First-principles data

Re6InGeC2 [P4/mmm] | PBEsol | density: 16.15 g/cm³ | mean distance to the nearest neighbour: 2.206 Å | lattice constant a: 4.087 Å | lattice constant c: 8.178 Å | mean distance from the In site to its 12 nearest neighbours: 2.931 Å
Zr5HfN6 [Pmmm] | PBEsol | density: 8.488 g/cm³ | mean distance to the nearest neighbour: 2.262 Å | lattice constant a: 3.206 Å | lattice constant b: 4.542 Å | lattice constant c: 9.655 Å | mean distance from the Hf site to its 6 nearest neighbours: 2.251 Å
Al4P3Sb [R3m] | PBEsol | density: 2.990 g/cm³ | mean distance to the nearest neighbour: 2.398 Å | lattice constant a: 3.979 Å | lattice constant c: 39.21 Å | mean distance from the Al site to its 4 nearest neighbours: 2.445 Å
face-centered cubic Ti, at 2 GPa | PBE | density: 4.651 g/cm³ | mean distance to the nearest neighbour: 2.891 Å | shortest distance from Ti to another atom: 2.891 Å; vs experiment: Ti (hexagonal, P63/mmc) at ambient pressure: density 4.54 g/cm³
Al2 In4 P5 Sb1 [Cm] | r2SCAN | density: 4.333 g/cm³ | mean distance to the nearest neighbour: 2.484 Å | lattice constant a: 21.57 Å | lattice constant b: 4.142 Å | lattice constant c: 7.188 Å | β of the conventional cell: 109.5 °
C2 Ge1 Pb3 [I-4m2] | PBE | density: 8.374 g/cm³ | mean distance to the nearest neighbour: 2.435 Å | lattice constant a: 3.942 Å | lattice constant c: 18.33 Å | mean distance from the Pb site to its first shell of neighbours: 2.371 Å
In2 S2 Se1 [P-3m1] | PBE+D3(BJ) | density: 4.571 g/cm³ | mean distance to the nearest neighbour: 2.500 Å | lattice constant a: 3.969 Å | lattice constant c: 9.927 Å | mean distance from the In site to its 4 nearest neighbours: 2.522 Å
K3Cl2Br [P-6m2], P-6m2 order with 19% unlike pairs | PBE | density: 2.192 g/cm³ | mean distance to the nearest neighbour: 3.229 Å | lattice constant a: 4.442 Å | lattice constant c: 23.77 Å
WMoTe4 [P-6m2] | rev-vdW-DF2 | density: 8.611 g/cm³ | mean distance to the nearest neighbour: 2.734 Å
ordered WS1.5Se0.5 [P21/m] | r2SCAN+D3(BJ) | density: 8.052 g/cm³ | mean distance to the nearest neighbour: 2.424 Å | lattice constant a: 5.539 Å | lattice constant b: 3.201 Å | lattice constant c: 12.63 Å | β of the conventional cell: 90.41 °
F10 Hf1 Sn3 [Pmmm] | PBE | density: 6.130 g/cm³ | mean distance to the nearest neighbour: 2.332 Å | lattice constant a: 3.774 Å | lattice constant b: 6.880 Å | lattice constant c: 7.559 Å | mean distance from the Sn site to its first shell of neighbours: 2.714 Å
face-centered cubic Ta | PBEsol | density: 16.48 g/cm³ | mean distance to the nearest neighbour: 2.954 Å | lattice constant a: 4.178 Å | shortest distance from Ta to another atom: 2.954 Å; vs experiment: Ta (Im-3m): density 16.6 g/cm³ (bulk)
In2AsSb [P-4m2] | PBE | density: 5.366 g/cm³ | mean distance to the nearest neighbour: 2.748 Å | lattice constant a: 4.535 Å | lattice constant c: 6.415 Å | mean distance from the As site to its 4 nearest neighbours: 2.718 Å
SnMo3SeTe7 [P3m1] | rev-vdW-DF2 | density: 7.412 g/cm³ | mean distance to the nearest neighbour: 2.808 Å | lattice constant a: 3.522 Å | lattice constant c: 28.75 Å | mean distance from the Sn site to its 6 nearest neighbours: 3.144 Å
AlGaP2 [P3m1] | PBE | density: 3.158 g/cm³ | mean distance to the nearest neighbour: 2.381 Å | lattice constant a: 3.883 Å | lattice constant c: 12.78 Å | mean distance from the Al site to its 4 nearest neighbours: 2.382 Å
half-Heusler YPdBi | PBE | density: 8.812 g/cm³ | mean distance to the nearest neighbour: 2.914 Å | lattice constant a: 6.730 Å | mean distance from the Y site to its 4 nearest neighbours: 2.914 Å; vs experiment: a = 6.64 Å
ordered AlTe0.5Se0.5 [R3m] | PBE+D3(BJ) | density: 3.949 g/cm³ | mean distance to the nearest neighbour: 2.549 Å | lattice constant a: 3.902 Å | mean distance from the Al site to its 4 nearest neighbours: 2.565 Å
ordered Zr0.5Hf0.5N [Pmmn] | PBE | density: 10.38 g/cm³ | mean distance to the nearest neighbour: 2.254 Å | lattice constant a: 3.223 Å | lattice constant b: 4.566 Å | lattice constant c: 6.472 Å | mean distance from the Hf site to its 6 nearest neighbours: 2.260 Å
InNbS2Se2 [P3m1] | PBE+D3(BJ) | density: 5.624 g/cm³ | mean distance to the nearest neighbour: 2.578 Å | lattice constant a: 3.485 Å | lattice constant c: 12.06 Å | mean distance from the In site to its 6 nearest neighbours: 2.673 Å
Cd1 Se1 Sn1 Te1 [P4mm] | PBEsol | density: 6.810 g/cm³ | mean distance to the nearest neighbour: 2.863 Å | lattice constant a: 4.169 Å | lattice constant c: 6.142 Å | mean distance from the Cd site to its first shell of neighbours: 2.765 Å
ordered MgS0.5Te0.5 [P4/mmm] | r2SCAN | density: 3.903 g/cm³ | mean distance to the nearest neighbour: 2.793 Å | lattice constant a: 3.983 Å | lattice constant c: 5.586 Å | mean distance from the Mg site to its 6 nearest neighbours: 2.808 Å
Ba3 La2 S6 [I4/mmm] | PBEsol | density: 4.113 g/cm³ | mean distance to the nearest neighbour: 2.793 Å | lattice constant a: 5.347 Å | lattice constant c: 24.92 Å | mean distance from the La site to its 5 nearest neighbours: 2.715 Å
Pb7S2Se5 [R-3m] | PBE | density: 7.768 g/cm³ | mean distance to the nearest neighbour: 3.066 Å | lattice constant a: 4.352 Å | lattice constant c: 74.64 Å | mean distance from the Pb site to its 6 nearest neighbours: 3.078 Å
Al5 Sn2 [I4/mmm] | PBEsol | density: 4.530 g/cm³ | mean distance to the nearest neighbour: 2.915 Å | lattice constant a: 3.025 Å | lattice constant c: 29.83 Å | mean distance from the Sn site to its 12 nearest neighbours: 3.117 Å
HfMoN2 [P3m1] | PBE | density: 11.38 g/cm³ | mean distance to the nearest neighbour: 2.210 Å | lattice constant a: 2.967 Å | lattice constant c: 11.57 Å | mean distance from the Hf site to its 6 nearest neighbours: 2.284 Å
Cr1 Se1 [P63mc] | PBE | density: 4.442 g/cm³ | mean distance to the nearest neighbour: 2.514 Å | lattice constant a: 4.066 Å | lattice constant c: 6.840 Å | shortest distance from Cr to another atom: 2.514 Å; vs experiment: Cr1 Se1 (hexagonal, P63/mmc): density 6.1 g/cm³ (298 K)
MgMnSe2 [P-4m2] | PBE | density: 3.821 g/cm³ | mean distance to the nearest neighbour: 2.543 Å | lattice constant a: 4.176 Å | lattice constant c: 5.910 Å | mean distance from the Se site to its 4 nearest neighbours: 2.558 Å
In2V2O3S3 [C2], spins alternating (100) planes | PBE | density: 4.647 g/cm³ | mean distance to the nearest neighbour: 2.140 Å
As1 B2 N1 [P-6m2] | rev-vdW-DF2 | density: 3.142 g/cm³ | mean distance to the nearest neighbour: 1.763 Å | lattice constant a: 3.054 Å | lattice constant c: 7.233 Å | mean distance from the As site to its 3 nearest neighbours: 1.763 Å
SnW3S7Se [P3m1] | rev-vdW-DF2 | density: 6.975 g/cm³ | mean distance to the nearest neighbour: 2.472 Å | lattice constant a: 3.290 Å | lattice constant c: 24.73 Å | mean distance from the Sn site to its 6 nearest neighbours: 2.528 Å
In3GaAl2N6 [P3m1] | PBEsol | density: 5.836 g/cm³ | mean distance to the nearest neighbour: 1.993 Å | lattice constant a: 3.318 Å | lattice constant c: 16.48 Å | mean distance from the N site to its 4 nearest neighbours: 2.045 Å
Ni3 Pd1 [R-3m], spins alternating (11-20) planes | PBE | density: 9.655 g/cm³ | mean distance to the nearest neighbour: 2.514 Å